First-principles data

Formula, Symmetry, System, Method, Remark, Result, measured
Sc3In3TiSe8, "R-3m, #166", -, BEEF-vdW, -, Voigt–Reuss–Hill shear modulus 21.78 GPa; aggregate Young's modulus Y (VRH) 53.59 GPa; elastic constant C11 73.42 GPa; elastic constant C12 18.33 GPa; elastic constant C13 16.74 GPa; elastic constant C33 51.92 GPa, -
GeSeTe, "P21/m, #11", -, r2SCAN+rVV10, -, density of electronic states g(E) within roughly 0.2 eV on either side of the Fermi level 0.058 states/eV per atom, -
alpha-ThSi2-type LaSi2, I41/amd, -, DFT (PBEsol), -, density of electronic states g(E) within roughly 0.2 eV on either side of the Fermi level 0.515 states/eV per atom, -
Ca3FeRuSe8, R3m, -, HSE06 hybrid DFT, -, magnetization M 0.3 μB/atom, -
LiMgIr4Sn4, "Pmm2, #25", "(001)-plane biaxial strain: +1.5%, cell clamped out of plane", r2SCAN meta-GGA, -, density of electronic states g(E) within roughly 0.2 eV on either side of the Fermi level 0.412 states/eV per atom; mean biaxial stress (tension positive) 4.264 GPa, -
EuCa6, R-3, -, HSEsol, -, volume per atom 44 A^3/atom, -
delta-Sb2Te, -, uniaxial strain ∥ [11-20]: -3%, HSE06+D3(BJ), -, volume per atom 29 A^3/atom, -
V3FeAl2C2, "P3m1, #156", -, PET-OMat-S (machine-learned potential), -, Voigt–Reuss–Hill shear modulus 113.6 GPa; aggregate Young's modulus Y (VRH) 277.1 GPa; elastic constant C11 310.3 GPa; elastic constant C12 84.34 GPa; elastic constant C13 98.63 GPa; elastic constant C33 300.3 GPa, -
RbKLu2P2O, "I4mm, #107", -, r2SCAN meta-GGA, doubtful, conduction-band effective mass 0.35 mₑ, -
Ti3Te, "Pm-3n, #223", uniaxial strain ∥ [001]: +1%, DFT (PBEsol), -, density of electronic states g(E) within roughly 0.2 eV on either side of the Fermi level 1.488 states/eV per atom; E_strain 1.047 meV per atom; uniaxial stress σ (positive in tension) 1.768 GPa, -
ordered In0.25Ga0.5Al0.25Sb, "Ama2, #40", -, SevenNet-l3i5+D3(BJ) (machine-learned potential), -, bulk elastic modulus 42 GPa, -
TaWV2C4, "C2/m, #12", -, HSE06 hybrid DFT, -, volume per atom 10 A^3/atom, -
D019 Ni3Sn, -, -, AM05, -, density of electronic states g(E) within roughly 0.2 eV on either side of the Fermi level 0.619 states/eV per atom, -
ordered Hf0.25Zr0.75PtPd2, "I4/mmm, #139", -, r2SCAN meta-GGA, -, density of electronic states g(E) within roughly 0.4 eV on either side of the Fermi level 0.458 states/eV per atom, -
Hf2GaC, "R3m, #160", at 6 GPa, DFT (PBEsol), "doubtful: the average over energy may be far from the value at the Fermi level itself, and can even change the other way", density of electronic states g(E) within roughly 0.2 eV on either side of the Fermi level 0.279 states/eV per atom, -
Li2MgSiS4, "I-4, #82", "biaxial ε∥ = +2%, (001) plane", HSE06 hybrid DFT, -, lattice parameter along the a axis 5.697 angstrom; unit cell dimension c 10.10 angstrom; ρ 1.972 g/cc; mean nearest-neighbour (NN) spacing 2.258 angstrom; minimum distance from Si to its nearest neighbors 2.130 angstrom; longest Si–neighbour distance in the first coordination sphere 2.130 angstrom, -
Pu2SOH2, "P-4m2, #115", -, DFT (PBEsol), -, density of electronic states g(E) within roughly 0.2 eV on either side of the Fermi level 1.902 states/eV per atom; spin polarisation in the vicinity of the Fermi level 99.69 %; largest atomic spin magnetic moment 4.235 μB, -
NbMo2Ru3, "P-6m2, #187", -, SevenNet-0 (machine-learned potential), -, volume per atom 15 A^3/atom, -
CoNiAl6, P-6m2, -, EAM (force field), -, volume per atom 16 A^3/atom, -
Al2PAs, Pmn21, -, evGW0@r2SCAN, -, calculated bandgap 2.5 eV, -
germanium carbide (GeC), "P3m1, #156", at 6 GPa, HISS, -, calculated smallest direct gap 4.975 eV, -
ordered Sn0.5Ge0.5S0.5Se0.5, "Pm, #6", [100]–[001] shear strain: +2.25%, evGW@r2SCAN, -, calculated bandgap 0.6 eV, -
Ti5Co6Ni, Immm, at 4.5 GPa, TPSS, -, density of electronic states g(E) within roughly 0.4 eV on either side of the Fermi level 0.789 states/eV per atom, -
Pd6Au5In, P2/m, -, rev-vdW-DF2, "doubtful: the average over energy may be far from the value at the Fermi level itself, and can even change the other way", density of electronic states g(E) within roughly 0.4 eV on either side of the Fermi level 0.534 states/eV per atom, -
NdCuGa3, "I4mm, #107", -, HSE06 hybrid DFT, -, volume per atom 19 A^3/atom, "volume 18.29 Å³/atom (200 K, diffraction)"
Cr3Rh13, "Amm2, #38", at 4 GPa, DFT (PBEsol), doubtful, largest atomic spin magnetic moment 1.038 μB, -
Mg2Al2CdS6, C2/m, -, PET-OMat-S (machine-learned potential), -, bulk elastic modulus 61 GPa, -
Ni2CuSe6, "C2/m, #12", uniaxial strain ∥ [010]: -2%, DFT (PBEsol), -, longest Cu–neighbour distance in the first coordination sphere 2.535 angstrom; avg. transverse strain εT 0.785 %, -
ZrCuGe2, "P4/nmm, #129", -, PET-OMat-S (machine-learned potential), -, volume per atom 17 A^3/atom, -
Sr4PdAu3, "Pmm2, #25", -, TM, -, calculated bandgap 0.0 eV, -
FeNi9Zn2, P4/mmm, -1% biaxial strain in the (001) plane, DFT (PBEsol), -, magnetization M 0.5 μB/atom, -
PbSnTe2, "P-1, #2", C2/m site ordering, HSE06 hybrid DFT, -, calculated bandgap 0.6 eV, -